[PBE] TaSiC2 (P3m1): unit-cell edge length a = 3.222 Å, length of lattice vector c = 11.02 Å
[PBE] ordered Ba0.5Sr0.5TiO3 (Amm2): unit-cell edge length a = 3.957 Å, lattice parameter b = 7.919 Å, length of lattice vector c = 8.254 Å
[PBEsol] MoTi3Hf2N6 (Cm): unit-cell edge length a = 13.39 Å, lattice parameter b = 3.049 Å, length of lattice vector c = 6.123 Å, density ρ = 9.294 g cm⁻³, average nearest-neighbor distance = 2.113 Å, conventional unit-cell parameter β = 103.4 degrees
[r2SCAN] ordered Si0.75Ge0.25 (Imm2), phosphorus atom occupying a germanium lattice site (P_Ge), site fraction 1/8: unit-cell edge length a = 3.854 Å, lattice parameter b = 12.69 Å, length of lattice vector c = 6.716 Å, mean dopant-site bond length (CN = 4) = 2.359 Å, relative change in mean atomic volume = -0.830 %
[PBEsol] Al6NbTi (C2/m), zinc atom occupying an aluminum lattice site (Zn_Al) (next to 8 Al, 1 Nb and 3 Ti), 5.56% Zn-doped: unit-cell edge length a = 9.404 Å, lattice parameter b = 3.803 Å, length of lattice vector c = 7.617 Å, mean dopant-site bond length (CN = 12) = 2.792 Å, relative change in mean atomic volume = -0.335 %
[PBEsol] Ta2O5 (C2/m): unit-cell edge length a = 8.523 Å, lattice parameter b = 6.739 Å, length of lattice vector c = 5.740 Å
[r2SCAN] ordered AlP0.5As0.25Sb0.25 (R3m), selenium atom occupying an antimony lattice site (Se_Sb), site fraction 1/4: unit-cell edge length a = 4.000 Å, length of lattice vector c = 39.43 Å, mean dopant-site bond length (CN = 4) = 2.550 Å, relative change in mean atomic volume = -1.766 %
[PBE] In4NPAs2 (Cm): unit-cell edge length a = 13.67 Å, lattice parameter b = 4.127 Å, length of lattice vector c = 7.175 Å, density ρ = 5.458 g cm⁻³, average nearest-neighbor distance = 2.410 Å, conventional unit-cell parameter β = 100.5 degrees
[PBE] ordered AlP0.75As0.25 (R3m), tellurium atom occupying a phosphorus lattice site (Te_P) (site 2 of 3), site fraction 1/12: unit-cell edge length a = 3.961 Å, length of lattice vector c = 38.67 Å, mean dopant-site bond length (CN = 4) = 2.695 Å, relative change in mean atomic volume = 1.840 %
[PBE] NiCoGe2 (Pmn2_1): unit-cell edge length a = 3.390 Å, lattice parameter b = 5.333 Å, length of lattice vector c = 5.957 Å, density ρ = 8.106 g cm⁻³, average nearest-neighbor distance = 2.341 Å, minimum interatomic distance = 2.330 Å
[PBEsol] FeSi-type OsSi (P2_13): unit-cell edge length a = 4.743 Å, density ρ = 13.59 g cm⁻³, average nearest-neighbor distance = 2.376 Å, minimum interatomic distance = 2.376 Å; vs experimental value: a = 4.729 Å, density 13.71 g/cm³ (FeSi type)
[PBEsol] Rh3Te4 (C2/m): unit-cell edge length a = 12.67 Å, lattice parameter b = 3.999 Å, length of lattice vector c = 6.818 Å, density ρ = 9.071 g cm⁻³, average nearest-neighbor distance = 2.630 Å, conventional unit-cell parameter β = 119.8 degrees
[PBEsol] Ti3VSi4 (Pmmm), hafnium atom occupying a titanium lattice site (Hf_Ti) (site 3 of 3), site fraction 1/12: unit-cell edge length a = 3.533 Å, lattice parameter b = 4.200 Å, length of lattice vector c = 7.512 Å, mean dopant-site bond length (CN = 12) = 2.788 Å, relative change in mean atomic volume = 1.345 %
[rev-vdW-DF2] Sb2S3 (R-3m): unit-cell edge length a = 3.911 Å, length of lattice vector c = 27.53 Å
[PBEsol] Cu3Au-type Pt3V, titanium atom occupying a vanadium lattice site (Ti_V), 25% Ti-doped: unit-cell edge length a = 3.874 Å, mean dopant-site bond length (CN = 12) = 2.743 Å, relative change in mean atomic volume = 0.676 %
[PBEsol] Sc2Se2Te, sheet: unit-cell edge length a = 3.938 Å, vertical height h between the lowest and highest atoms = 6.452 Å